We ran r²SCAN0 on Cd6Hg2Se5Te3 (P3m1) and found that its theoretical min. direct gap is 1.192 eV.
We ran PBEsol on BaS3 (P-421m, No. 113) (+0.5% biaxial strain in the (001) plane) and found that its strain energy is 0.272 meV per atom and its mean in-plane stress σ_∥ (positive = tensile) is 0.415 GPa.
We ran PBEsol on BaPdGe3 (I4mm, No. 107) (remark: without LO-TO splitting) and found that its ω_max(Γ) is 205 cm-1.
When scheelite-type SrMoO4 (I41/a) is calculated with r²SCAN+D3(BJ)-ATM, the average volume per atom is 14.5 Å^3/atom. When SrMoO4 (I41/a) is measured, the volume is 14.71 Å³/atom (diffraction).
We ran AFQMC on NaZnAsO4 (I-4, No. 82) and found that its cohesion energy is 4.097 eV per atom.
We ran PBEsol on PbHg2ZnTe4 (Pmm2, No. 25) (remark: without LO-TO splitting) and found that its ω_max(Γ) is 188 cm-1.
We ran rVV10 on ZrCl4 (I-42m, No. 121) (at 4 GPa) (remark: without LO-TO splitting) and found that its ω_max(Γ) is 411 cm-1.
We ran r²SCAN+D3(BJ) on Lu4N2TeSSe (Cm, No. 8) and found that its formation energy per atom is -2.01 eV per atom.